Computed values

A (100) slab of IrPtSi2 [Pmn21, orthorhombic] (3.5 Å thin film) was studied in r2SCAN, where its vacuum work function equals 4.78 eV. Within PBE, a (010) slab of SrPb [Cmcm, orthorhombic] (18.3 Å thin film) is found to have a vacuum work function of 2.29 eV. Within PBEsol, a (010) slab of Fe3CoPdNi [Amm2, orthorhombic] (3.7 Å thin film) is found to have a vacuum work function of 4.70 eV. Within r2SCAN, a (010) slab of PdNiGeSi [Pmn21, orthorhombic] (17.2 Å thin film) is found to have a vacuum work function of 4.85 eV. A (110) slab of NiCuAl2 [P4/mmm, tetragonal] (8.2 Å thin film) was studied in PBEsol, where its vacuum work function equals 4.78 eV. Within PBE+SOC, selenium-site chlorine (ClSe) (next to 2 Hf and 1 Ti) in a sheet of ordered Hf0.5Ti0.5Se2 (12.5% Cl-doped) (remark: doubtful) is found to have a vacuum work function of 4.93 eV. Within LDA, a (10-10) slab of TaGeC2 [P63mc, hexagonal] (8.4 Å thin film) is found to have a vacuum work function of 4.58 eV. A (10-10) slab of LaY [P63/mmc, hexagonal] (6.4 Å thin film) was studied in PBEsol, where its vacuum work function equals 3.18 eV. A (100) slab of WGeSi [I4mm, tetragonal] (8.1 Å thin film) was studied in MS2, where its vacuum work function equals 4.95 eV. Within PBE, a (100) slab of CoNi2Si6 [I4/mmm, tetragonal] (3.8 Å thin film) is found to have a vacuum work function of 4.50 eV. A (110) slab of CsCl-type CoAl (16.2 Å thin film) was studied in RPBE, where its vacuum work function equals 4.77 eV. Within PBEsol, Se substituting for S (next to 1 Ta and 2 W) in a sheet of TaWMoS6 (1 in 30) is found to have a vacuum work function of 5.76 eV. Within PBEsol, the (0001) surface of alpha-Ti [P63/mmc] (9.2 Å film) is found to have a vacuum work function of 4.55 eV. In experiments on it, the work function is 4.6 eV ((0001) face). A (010) slab of PtAuSn8 [C222, orthorhombic] (5.9 Å thin film) was studied in r2SCAN, where its vacuum work function equals 4.06 eV. A (11-20) slab of Bi-I (11.4 Å thin film) was studied in r2SCAN+rVV10 (remark: doubtful), where its vacuum work function equals 4.36 eV. In the lab, Bi (rhombohedral, R-3m) shows a work function of 4.4 eV (photoelectric). Within HSE06, a slab cut parallel to the (101) plane of AgO (slab thickness of about 8 Å) (remark: doubtful: this k-mesh is coarse for a metal) is found to have a vacuum work function of 5.70 eV. A slab cut parallel to the (110) plane of HfRu (~11 Å thick, outermost Hf replaced by Be) was studied in PBEsol, where its vacuum work function equals 4.50 eV. A (110) slab of PtInGa [F-43m, cubic] (8.7 Å thin film) was studied in PBEsol, where its vacuum work function equals 4.43 eV. Within PBE, a slab cut parallel to the (110) plane of FeAl (~8 Å thick, outermost Al replaced by Rh) is found to have a vacuum work function of 4.59 eV. The (001) surface of alpha-MoSi2 [I4/mmm] (3.9 Å film) was studied in LDA, where its vacuum work function equals 4.52 eV. In experiments on MoSi2 (I4/mmm), the work function is 4.5 eV (approximate mid-value of reported values). A (11-20) slab of Fe2Ni2AsP [R-3m, rhombohedral] (7.4 Å thin film) was studied in PBEsol, where its vacuum work function equals 4.70 eV. Phosphorus-site carbon (CP) in a sheet of Ge2PBr (+2% in-plane biaxial strain, 1 in 8 substituted) was studied in PBEsol, where its vacuum work function equals 5.41 eV. Within PBE, the (110) surface of PbBi [P4/mmm] (9.8 Å film) is found to have a vacuum work function of 3.69 eV. A (010) slab of TiTaAl4 [Amm2, orthorhombic] (5.8 Å thin film) was studied in PBEsol, where its vacuum work function equals 4.37 eV.